DFT results

HSE12s predicts that kesterite SnZnCu2S4 (+2% uniaxial deformation along [001]) has a lowest zone-centre optic mode frequency (negative when imaginary) of 76.03 cm⁻¹. rSCAN gives B2 RuAl (space group Pm-3m) a DOS within ~0.2 eV of EF of 0.765 states/eV per atom and a Fermi-surface average of vF of 5.769 10⁵ m/s. DFT-LDA gives CuRh2Ir2 (space group Cm) a DOS within ~0.4 eV of EF of 1.017 states/eV per atom. SevenNet-l3i5+D3(BJ) (machine-learned potential) gives SiSe2 (space group Ibam) a mean atomic volume of 26 Å3/atom. Measurements on it find a volume of 28.28 Å³/atom (diffraction). r2SCAN-L predicts that LiNaRb2S2 (space group P-4m2) has a mean atomic volume of 25 Å3/atom. GGA-PBEsol gives BeHg2CdTe4 (space group I-4) a lowest zone-centre optic mode frequency (negative when imaginary) of 27.20 cm⁻¹. r2SCAN+SOC predicts that Al4Ga2La (space group Cmmm) has a mean atomic volume of 19 Å3/atom. WC predicts that MnFe2Sn (space group Fm-3m) (remark: not the ground state) has a magnetic moment per atom of 0.8 μB per atom. In experiments on MnFe2Sn (P63/mmc), the saturation moment per atom is 1.468 μB (polycrystal, 10 K). r2SCAN+D4+SOC gives Sr3Na3AsSb2 (space group P-62m) (fixed Na3Ba3AsSb2 cell) a computed direct band gap of 1.171 eV. vdW-DF3-opt2 predicts that Al3NiRu2 (space group P-3m1) (biaxial ε∥ = +3%, (0001) plane) has a DOS within ~0.2 eV of EF of 0.249 states/eV per atom, a strain energy of 27.63 meV/atom and an average of the two in-plane principal stresses (tension taken as positive) of 10.94 GPa. GGA-PBEsol gives WC-type ZrSe a DOS within ~0.4 eV of EF of 0.201 states/eV per atom. MACE-MPA-0 (machine-learned potential) gives In2Pd (space group I4/mcm) (biaxial ε∥ = -1.6%, (100) plane) a strain energy of 3.134 meV/atom and an average of the two in-plane principal stresses (tension taken as positive) of -1.522 GPa.